CuAu-ordered GaAlN2 (space group P-4m2) by PBE -> lattice constant a 3.168 Å, unit-cell edge length c 4.463 Å, ρ_calc 4.624 g/cm^3, average nearest-neighbour interatomic distance 1.923 Å
ZrGeSi₂O₈ (space group C2), C2 configuration, 100% heteroatomic pairs by rigid-ion Morse (force field) -> average volume per atom 16.1 Å³/atom
Mo₄WZrN₆ (space group P3m1), uniaxially strained by -2.4% along [11̄00] by PBEsol -> electronic density of states near the Fermi level (within about 0.4 eV) 0.415 states/eV per atom, strain-induced change in total energy 9.216 meV atom⁻¹, uniaxial stress (+ tensile, − compressive) -12.02 GPa
Co₂LaCeSi₂ (space group P4mm) by PET-OMat-S (machine-learned potential) -> arithmetic mean of the Voigt and Reuss shear moduli 51.03 GPa, VRH-averaged elastic modulus E 125.4 GPa, C11 152.0 GPa, C12 37.79 GPa, C13 48.08 GPa, C33 123.3 GPa
SnHfPb₂O₆ (space group Pmm2), uniaxially strained by +0.8% along [100] by PBEsol -> average volume per atom 13.9 Å³/atom
ordered Sn₀.₂₅Ge₀.₇₅Cl₂ (space group P6̄m2) by PBE -> electron effective mass m* 1.79 m_0
ZrSiO4 (space group F-43m) by SCAN -> theoretical band gap Eg 5.41 eV; vs observed: ZrSiO4 (amorphous): band gap 6.0 eV
δ-TiH2 (space group Fm-3m) by rev-vdW-DF2 -> average volume per atom 7.1 Å³/atom; vs observed: volume 7.25 Å³/atom (diffraction)
CoNiGe2 (space group Pmn21) by PBEsol -> electronic density of states near the Fermi level (within about 0.2 eV) 0.399 states/eV per atom
ZrHfO4 (space group P-4m2), +2.4% uniaxial strain along [110] by PBE -> strain averaged over the two transverse directions -0.429 %
molybdenum(IV) sulfide, ultrathin sheet, biaxially strained in plane by +1.5% by PBE -> E_vac − E_CBM 4.49 eV
TaNiSi (space group F-43m) by PET-OMat-S (machine-learned potential) -> vL (polycrystal) 5.371 km/s, isotropic aggregate VS 2.574 km/s, Debye temperature ΘD from the average sound velocity 348.8 K
MnAu (space group Pm3̄m) by PBEsol (remark: not the ground state) -> C12 131.5 GPa, C44 83.60 GPa, largest on-site spin moment 3.801 μB, VRH Poisson's ratio 0.377; vs observed: MnAu (distorted CsCl type, P4/mmm): ordered moment 3.5 μB (for Mn)
SrPbRu2O6 (space group I-42m), +1% biaxial strain in the (110) plane by PBEsol -> electronic density of states near the Fermi level (within about 0.2 eV) 0.547 states/eV per atom, spin polarization near EF -24.91 %, largest on-site spin moment 0.829 μB, strain-induced change in total energy 2.275 meV atom⁻¹, mean in-plane stress (negative in compression) 3.230 GPa
VTiO₄ (space group I4̄m2) by PBE -> lattice constant a 3.771 Å, unit-cell edge length c 9.576 Å, ρ_calc 3.970 g/cm^3, average nearest-neighbour interatomic distance 1.929 Å
epsilon-HFeO2 (space group Pmn21) by r2SCAN+rVV10 -> total magnetic moment per atom 1.25 μ_B/atom
ordered Na₀.₅Li₀.₅NbO₃ (space group R3), P = 1.5 GPa by PBEsol (remark: without LO-TO splitting) -> maximum zone-center phonon frequency (no LO-TO splitting) 899 cm⁻¹
HfTiO4 (space group Cm), +1% biaxial strain in the (010) plane by r2SCAN (remark: doubtful) -> orientationally averaged effective hole mass (harmonic average) 5.406 m_0
rock-salt mercuric telluride by MS2 -> DOS at EF 0.538 states/eV per atom, Fermi-surface average of vF 8.765 10⁵ m/s
ordered SnZr₀.₅Ti₀.₅O₃ (space group Amm2) by WC (remark: doubtful: it relaxed to a cell whose proportions differ from the given one's by over 8%) -> orientationally averaged effective hole mass (harmonic average) 0.485 m_0
t-hafnium dioxide, under biaxial strain of +2% in the (110) plane by HSE06@PBE -> theoretical Eg^dir 6.462 eV; vs observed: unstrained HfO2 (monoclinic, P21/c): smallest direct gap 5.61 eV (powder, 300 K, diffuse reflectance)
ordered Zr₀.₅Ti₀.₅FeH (space group Amm2) by r2SCAN (remark: doubtful) -> electronic density of states near the Fermi level (within about 0.2 eV) 0.572 states/eV per atom, spin polarization near EF -39.70 %, largest on-site spin moment 1.819 μB
Cu3Zn (space group Pm-3m) by PBEsol (remark: without LO-TO splitting) -> maximum zone-center phonon frequency (no LO-TO splitting) 240 cm⁻¹
InGa2Al3N6 (space group P3m1), -2% uniaxial strain along [0001] by PBEsol -> lattice constant a 3.214 Å, unit-cell edge length c 15.33 Å, ρ_calc 5.076 g/cm^3, average nearest-neighbour interatomic distance 1.913 Å, shortest Al–neighbor distance in the first coordination shell 1.876 Å, longest Al–X distance (X = first-shell neighbor) 1.932 Å
Al₂TiAg (space group P6̄m2), lattice fixed to that of AgCuAl₂ by PBE -> electronic density of states near the Fermi level (within about 0.2 eV) 0.533 states/eV per atom, Fermi-surface average of vF 3.911 10⁵ m/s, direction-averaged ωp 4.093 eV, intraband plasma energy for polarisation parallel to the basal plane 4.582 eV, Drude plasma frequency for light polarized along c 2.878 eV, orientationally averaged ρλ figure of merit 14.25 10⁻¹⁶ Ω m²
SnZr₂Hf₂O₁₀ (space group R3̄m) by r2SCAN (remark: doubtful: it includes the strain energy of another functional's geometry) -> formation energy -3.28 eV per atom
NiFeB₂ (space group I4̄m2), (110) plane strained biaxially by -4.5%, remaining dimensions unchanged by PBEsol -> electronic density of states near the Fermi level (within about 0.2 eV) 0.558 states/eV per atom, spin polarization near EF -63.32 %, largest on-site spin moment 0.775 μB, strain-induced change in total energy 82.87 meV atom⁻¹, mean in-plane stress (negative in compression) -42.77 GPa
ordered Ta₀.₅Nb₀.₅N (space group Pmm2) by PBE -> formation energy -1.16 eV per atom
ordered Sn₀.₂₅Ge₀.₂₅Si₀.₅O₂ (space group P3), under biaxial strain of +1.6% in the (0001) plane by r2SCAN -> out-of-plane strain normal to (0001) -0.488 %
In₂NiCu₂Ag₃ (space group Amm2) by PBEsol -> theoretical band gap Eg 0.00 eV
InGaP2 (space group Cm) by PBE -> ρ_calc 4.343 g/cm^3, average nearest-neighbour interatomic distance 2.436 Å, lattice constant a 13.30 Å, unit-cell parameter b 8.086 Å, unit-cell edge length c 9.655 Å, lattice angle β of the conventional cell 133.5 degrees
Co₃GdGe₂ (space group P6̄2m) by PBE+U -> total magnetic moment per atom 1.16 μ_B/atom